Compound	Space group	Functional	Remark	Highest-frequency Γ mode without LO–TO splitting [cm⁻¹]	experimental value
Ag2HgSnSe2S2	Fmm2	r2SCAN+rVV10	without LO-TO splitting	321	-
kappa-phase Mo$_4$O$_3$Zr$_9$	-	r2SCAN	without LO-TO splitting	471	-
NaBa4Bi3O12	Im-3m	r2SCAN	has imaginary modes; without LO-TO splitting	682	-
bismuth vanadate (BiVO$_4$)	Pnna, No. 52	r2SCAN	without LO-TO splitting	924	BiVO4 (C2/c): highest zone-centre phonon 831 cm⁻¹ (295 K, Raman scattering)
Ca$_2$MoO$_6$Ta	P2$_1$/c, No. 14	r2SCAN+U	without LO-TO splitting	805	-
Ag$_5$AuF$_6$	C2/m, No. 12	r2SCAN	has imaginary modes; without LO-TO splitting	484	-
AgCaF$_5$	P$\bar{1}$, No. 2	r2SCAN	has imaginary modes; without LO-TO splitting	598	-
vanadium fluorophosphate (V(PO$_4$)F)	P$\bar{1}$, No. 2	r2SCAN+U	without LO-TO splitting	1155	-
hexagonal perovskite Ba$_5$Nb$_4$O$_{15}$	-	r2SCAN	without LO-TO splitting	849	-
AgGaSSe	I2$_1$2$_1$2$_1$, No. 24	r2SCAN	without LO-TO splitting	343	-
Al$_2$Co$_3$Ga	P4/mmm, No. 123	r2SCAN	without LO-TO splitting	416	-
Al$_5$P$_3$S$_3$	Pmm2, No. 25	r2SCAN	without LO-TO splitting	526	-